DFT results

| crystal | space group | theory | volume per atom [Å³ per atom] | experimental value |
|---|---|---|---|---|
| tetragonal W9Ce2O28 | I4/mmm | DFT (r2SCAN) | 13.4 | - |
| cubic PtYB | P213 | DFT-PBE | 16.7 | - |
| Si2O3(SO4) | C2 | r2SCAN0 | 14.5 | - |
| Pr2BeMnO6 | R-3 | DFT (r2SCAN) | 10.4 | - |
| orthorhombic MnO2H | Cmc21 | r2SCAN+U+rVV10 | 9.1 | MnO2H (Pnma): volume = 8.72 Å³/atom (diffraction) |
| CsLi2Bi | Pmmn | DFT (r2SCAN) | 33.8 | - |
| rhombohedral Mn4Ni3CaO8 | R-3m | DFT (r2SCAN) | 10.4 | - |
| rhombohedral BiRbS2 | R-3m | DFT-PBE | 29.5 | - |
| tetragonal Au2NaP | I41/amd | r2SCAN+rVV10 | 21.0 | - |
| orthorhombic AuRb2CsGe4 | Pmmn | r2SCAN+rVV10 | 33.1 | - |
| TlFeSe2 | C2/m | r2SCAN+rVV10 | 25.9 | volume = 25.75 Å³/atom (diffraction) |
| tetragonal Rh3As2 | P-4m2 | DFT-PBE | 15.8 | - |
| hexagonal SnInTi4N2 | P-6m2 | DFT (r2SCAN) | 14.3 | - |
| tetragonal TiCu4S4 | I-42m | hybrid DFT (HSE06) | 17.7 | - |
| triclinic MnLa2LiO6 | P-1 | DFT (r2SCAN) | 11.3 | - |
| orthorhombic ScSeCl | Pmmn | DFT-PBE | 28.8 | - |